Calculations on Na3BrI2 (space group P-3m1) (+1% equibiaxial strain in (0001)) with GGA-PBE yield a mean atomic volume of 32.5 Å^3/atom.

With HSE03, we obtain for Ba2ZrSnO6 (space group P4/mmm) (P4/mmm configuration, 67% heteroatomic pairs) a theoretical bandgap of 4.37 eV. Experimentally, BaZr0.5Sn0.5O3 (alloy, Pm-3m) has a band gap of 4.2 eV (UV-vis diffuse reflectance at room temperature).

Calculations on hexagonal La2O2S (space group P-3m1) (+1.5% biaxial strain in the (0001) plane, other dimensions held) with MACE-MPA-0 (machine-learned potential) (remark: without LO-TO splitting) yield a highest optical phonon frequency at Γ of 376 1/cm.

Calculations on defect chalcopyrite manganese gallium sulfide (opposite spins on successive (101) layers) with HSE06 yield a total magnetic moment per atom of 0.00 μ_B/atom.

With GGA-PBE, we obtain for CoNiCu2 (space group P3m1) a N(E) within ~0.2 eV of E_F of 0.956 states/eV per atom, a Fermi-surface average of v_F of 3.064 10⁵ m/s, a spin polarisation of the electronic states near the Fermi level of -64.89 % and a largest local spin magnetic moment μ_spin of 1.663 μB.

With r²SCAN, we obtain for delafossite copper(I) aluminate (space group R-3m) a theoretical bandgap of 2.25 eV.

Calculations on fcc nickel (opposite spins on successive (111) layers) with GGA-PBEsol (remark: doubtful) yield a N(E) within ~0.4 eV of E_F of 2.081 states/eV per atom.

Calculations on HfZr3C2N2 (space group Cm) (+1.5% equibiaxial strain in (100)) with WC yield a N(E) within ~0.2 eV of E_F of 0.266 states/eV per atom.